Compound & Symmetry & Case & Theory & V/N [Å³/atom] & experimental value \\
\hline
GaSe3Sn & P-31m, No. 162 & under biaxial strain of +0.75% in the (0001) plane & r²SCAN+D3(BJ) & 26.1 & - \\
L10 AuCu & P4/mmm, No. 123 & - & rVV10+SOC & 15.3 & volume 14.39 Å³/atom (diffraction) \\
Mo2TiSe6 & C2/m & - & r²SCAN+rVV10 & 21.3 & - \\
CSi4Sn & Imm2, No. 44 & external pressure of 8 GPa & r2SCAN meta-GGA & 17.2 & - \\
NaTl4Br3I2 & C2/m & - & HSE06 hybrid DFT & 39.5 & - \\
CuIr2 & P-3m1, No. 164 & - & r²SCAN+rVV10 & 13.4 & - \\
OSe3Sr4 & P4/mmm, No. 123 & - & DFT (PBEsol) & 27.0 & - \\
BrCsK2O & P4/mmm, No. 123 & - & DFT-LDA & 29.1 & - \\